Al$_5$Mo$_7$N$_{14}$(4 0 1) slab (space group Cmcm, #63) by PBEsol → γ$_{surf}$ 2.9 J/m^2
Sc$_8$CN$_3$ (space group R$\bar{3}$m, #166) by r2SCAN → cell volume per atom 16 Å3/atom
BiCuTe$_2$ (space group Pnma, #62) by r²SCAN+D4 → net magnetization 0.0 Bohr magnetons per atom
HfMn$_6$Sn$_6$ (space group P6/mmm, #191) by r2SCAN → maximum atomic magnetic moment μ$_{max}$ 3.59 μB, μ$_{0M}$ 0.00 T, magnitude of the spin polarization at the Fermi level 0.00 %, energy gain of the FM state over the most stable alternative spin configuration -29.7 meV per magnetic atom [experimental value: ordered moment 2.18 μB (powder, for Mn, 2 K, neutron diffraction)]
BaZr$_4$Tc$_3$Bi (space group P4/nmm, #129) by r2SCAN → E$_{surf}$ for the lowest-energy termination of the most easily formed face 0.22 J/m^2, work function Φ for the most stable facet and termination 1.89 eV
AgAlS$_2$ (space group Pna2$_1$, #33) by r²SCAN+rVV10 → calculated electronic band gap 2.6 eV [experimental value: AgAlS2 (I-42d): band gap 3.13 eV (single crystal, room-temperature gap)]
BeZnP4 (space group P41), (001) surface by r2SCAN → γ$_{surf}$ 0.7 J/m^2
Ta$_4$WGe$_3$ (space group I4/mcm, #140) by r2SCAN → compression modulus 223 GPa
NaTi2(PO4)3 (space group R-3c) by HSE06 → formation enthalpy -2.7 eV atom⁻¹
Cu$_5$Au$_3$Te(0 1 0) slab (space group Cmcm, #63) by the study of adsorption in HSE06 (starting from r²SCAN's structures) → energy of hydrogen adsorption with the Heyd–Scuseria–Ernzerhof (HSE06) functional 0.31 eV, energy of adsorption of CO from the Heyd–Scuseria–Ernzerhof (HSE06) functional -0.01 eV, HSE06 adsorption energy difference E$_{ads}$(H) − E$_{ads}$(CO) 0.32 eV
K$_3$YIr$_2$Te$_6$ (space group C2/m, #12) by r²SCAN+rVV10 → cell volume per atom 30 Å3/atom
Mg$_2$Ni$_2$Ta$_2$O$_9$(0001) slab (space group P3c1, #158) by r²SCAN+U → γ$_{surf}$ 1.2 J/m^2
SrMg$_2$N$_2$ (space group P$\bar{3}$m1, #164) by HSE06 → calculated electronic band gap 3.0 eV
CsAc$_3$Sb$_2$Te$_2$(0001) slab (space group R$\bar{3}$m, #166) by r²SCAN+rVV10 (remark: may be polar) → γ$_{surf}$ 0.8 J/m^2
Fe$_2$CoAl$_8$ (space group C2/m, #12) by r2SCAN → E$_{surf}$ for the lowest-energy termination of the most easily formed face 1.24 J/m^2, Al fraction of the lowest-energy surface in top view 81 %
RbBa$_2$PCl$_2$(01$\bar{1}$2) slab (space group P$\bar{3}$m1, #164) by band alignment in G0W0 (on r²SCAN's bands) → G0W0 ionization potential 3.88 eV, electron affinity χ of the lowest-energy surface from G_0W_0 1.17 eV
LiAu3Ti2O6 (space group C2/m) by r2SCAN → formation enthalpy -2.0 eV atom⁻¹
Si$_2$B$_2$O$_7$ (space group P2$_1$/c, #14) by r2SCAN → cell volume per atom 7 Å3/atom
GdFeO3-type YVO$_3$ by r²SCAN+U → calculated density 5.53 g cm⁻³, E$_{compound}$ − E$_{competing}$ phases -48 meV/atom
ScTi2Ru3 (space group Cmmm) by r2SCAN → elastic shear modulus 98 GPa, Young's modulus E 254 GPa
Zr6Zn7Al13 (space group Cmmm) by r2SCAN → formation enthalpy -0.4 eV atom⁻¹
Hf2ZrO6 (space group P21/c), (311) surface by r2SCAN → γ$_{surf}$ 1.4 J/m^2
Zn$_6$Sc$_5$N$_9$ (space group R$\bar{3}$m, #166), neutral V$_{N}$, N-rich conditions by r2SCAN → formation energy E$_f$ 0.4 eV
Sc$_3$FeCo$_8$ (space group R3m, #160) by r2SCAN → calculated density 6.97 g cm⁻³, E$_{compound}$ − E$_{competing}$ phases 40 meV/atom, E$_{coh}$ 4.75 eV atom⁻¹, DOS at E$_F$ 0.99 per eV per atom
In$_{30}$SnMoO$_{32}$ (space group P4mm, #99) by r2SCAN → elastic shear modulus 27 GPa, Young's modulus E 73 GPa
Ac$_2$Ti$_3$O$_9$ (space group P$\bar{3}$m1, #164) by r2SCAN → calculated electronic band gap 2.2 eV
VReO6 (space group R3) by r²SCAN+U → calculated density 5.68 g cm⁻³, E$_{compound}$ − E$_{competing}$ phases 25 meV/atom
γ-P$_3$N$_5$ by r²SCAN+rVV10 → net magnetization 0.0 Bohr magnetons per atom
Bi$_3$Ga$_5$O$_{12}$ (space group R3c, #161) by r²SCAN+rVV10 → formation enthalpy -1.7 eV atom⁻¹
rocksalt SrTe(1 0 0) slab (space group Fm$\bar{3}$m, #225) by r2SCAN → γ$_{surf}$ 0.3 J/m^2
Zr$_3$Al$_8$C$_8$S$_2$ (space group P$\bar{3}$m1, #164) by r2SCAN → net magnetization 0.0 Bohr magnetons per atom
K$_3$Hf$_4$Ta$_2$N$_9$ (space group C2/m, #12) by r2SCAN → compression modulus 139 GPa